Computed values

Au2BiInO4 in P-3m1 by MACE-MPA-0 (machine-learned potential) -> volume 17.1 Å^3/atom
LiBiO3 in R-3c, biaxially strained by -1% in the (0001) plane by SevenNet-l3i5 (machine-learned potential) -> volume 12.5 Å^3/atom
fcc Fe by SevenNet-l3i5 (machine-learned potential) (remark: not the ground state) -> longitudinal wave speed c_L in a polycrystal 4.968 km/s, isotropic aggregate V_S 2.813 km/s, θ_D from elastic constants 423.2 K [observed: Fe (Im-3m): longitudinal speed of sound = 5.96 km/s (bulk (plate) velocity), transverse speed of sound = 3.25 km/s; Fe (phase not stated): Debye temperature = 470 K (mostly from low-temperature calorimetry)]
Hf2VC3 in C2/m, uniaxial strain ε = -2% along [010] by PET-OMAD-S (machine-learned potential) -> volume 10.9 Å^3/atom
MgZnO2 in R3m by DFT-PBEsol (remark: without LO-TO splitting) -> highest Γ-point phonon frequency 542 cm-1
PbHgSe2 in P4/mmm, under 1.5 GPa by DFT-PBE -> volume 26.5 Å^3/atom
Hg2Ag4Cl5Br in P3m1 by PET-OMAD-S (machine-learned potential) (remark: without LO-TO splitting) -> highest Γ-point phonon frequency 205 cm-1
CuPt-ordered GaAlAs2 in R3m by PET-MAD-S 1.6 (machine-learned potential) -> volume 22.9 Å^3/atom
SnSi5 in Imm2, under 1 GPa by revTPSS (remark: doubtful: the gap is so narrow that the bands may be inverted) -> directional harmonic mean hole mass ⟨1/m_h*⟩⁻¹ 0.199 mₑ
NbMoN2 in P-6m2 by MACE-MPA-0 (machine-learned potential) -> lowest zone-center optical phonon frequency (negative if imaginary) 86.89 cm-1
CdMgGa4O8 in F-43m, biaxially strained by -2% in the (001) plane by HSE06@PBE -> calculated bandgap 3.92 eV
GaIn2As3 in Cmcm, under 6 GPa by DFT-PBE -> volume 20.7 Å^3/atom
Ca4ZnO5 in I4/mmm by rigid-ion Morse (force field) -> lowest zone-center optical phonon frequency (negative if imaginary) -180.4 cm-1
Ti4VCN4 in R3m, uniaxial strain ε = +1% along [0001] by MACE-MPA-0 (machine-learned potential) -> strain energy E_s 1.020 meV atom⁻¹, longitudinal stress in uniaxial tension (+) or compression (−) 3.454 GPa
YGa3 in Pm-3m by DFT (LDA) -> heat of formation -0.60 eV atom⁻¹
SnS in Fm-3m, with the lattice vectors of PbS by PET-MAD-S 1.6 (machine-learned potential) -> polycrystalline shear modulus in the Voigt-Reuss-Hill approximation 25.43 GPa, Hill Young's modulus E_H 62.96 GPa, elastic modulus C11 90.47 GPa, elastic modulus C12 14.88 GPa, elastic modulus C44 19.40 GPa, ν_VRH 0.238 [observed: unstrained SnS (Pnma): shear modulus = 23.11 GPa (polycrystal, 97% dense, ultrasonic speeds), Young's modulus = 39.6 GPa (ultrasonic pulse echo), Poisson's ratio = 0.251 (polycrystal, 97% dense, ultrasonic longitudinal and transverse speeds)]
SrPbSn2O6 in I-42m by SevenNet-l3i5 (machine-learned potential) -> volume 13.9 Å^3/atom
Ag4Rh2HgSi in R3m, on the lattice of Li4Rh2HgSi by DFT-PBE -> density of states within about 0.2 eV of the Fermi energy 0.425 states/eV per atom
TaNb2VO10 in Pm, under 6 GPa by DFT-PBE -> calculated direct band gap 1.324 eV
Mn2FeNi3 in Pmmm, +4.5% shear strain between [010] and [100] by RPBE -> density of states within about 0.2 eV of the Fermi energy 0.757 states/eV per atom, spin polarization around the Fermi energy -37.19 %, maximum spin magnetic moment on a single atom 3.300 μ_B
Al4P2AsSb in R3m by DFT-PBE -> theoretical density 3.218 g cm⁻³, average nearest-neighbor distance 2.439 Å, unit-cell parameter a 4.054 Å, unit-cell parameter c 39.87 Å, average Al-site bond length (4 nearest neighbors) 2.489 Å
Ca2TiTaO6 in P4/mmm, under 12 GPa by DFT-PBEsol -> volume 11.5 Å^3/atom
rocksalt ZrN by rVV10 -> elastic modulus C44 113.5 GPa [observed: C44 = 138 GPa (295 K, neutron scattering)]
Si2GeSn in R3m by DFT-r2SCAN -> calculated bandgap 0.19 eV
alpha-cristobalite SiO2 in P4_12_12, under biaxial strain of +3.6% in the (001) plane, other dimensions fixed by DFT-PBEsol -> static dielectric constant 3.9 [observed: unstrained SiO2 (cristobalite, P41212): static permittivity = 3.81 (ceramic, microwave frequency)]
SnZnSe2, free-standing 2D crystal by DFT-PBE -> calculated direct band gap 1.424 eV
Pb3Si5 in P3m1, +1.5% shear deformation between [11-20] and [1-100] by rev-vdW-DF2 -> density of states within about 0.2 eV of the Fermi energy 0.263 states/eV per atom, strain energy E_s 0.598 meV atom⁻¹, shear stress 0.424 GPa
Cu2In2SnSb in P-4m2, biaxially strained by +3% in the (001) plane by DFT-PBE -> density of states within about 0.2 eV of the Fermi energy 0.337 states/eV per atom
LiF in F-43m, under 6 GPa by PBE+D4 -> enthalpy referenced to the rock salt (B1) polymorph 106.5 meV atom⁻¹
Cs2LiInI6 in P4/mmm, under 0.5 GPa by CHGNet 0.3.0 (machine-learned potential) -> volume 43.2 Å^3/atom
ScCl3, free-standing 2D crystal by DFT-PBEsol -> average nearest-neighbor distance 2.477 Å, vertical height h between the lowest and highest atoms 2.837 Å, unit-cell parameter a 6.355 Å, average Sc-site bond length (6 nearest neighbors) 2.477 Å
K2NiO2 in I4/mmm, biaxially strained by -3% in the (001) plane by DFT-PBEsol -> maximum spin magnetic moment on a single atom 1.203 μ_B, strain energy E_s 7.327 meV atom⁻¹, average in-plane normal stress (+ tensile, − compressive) -1.978 GPa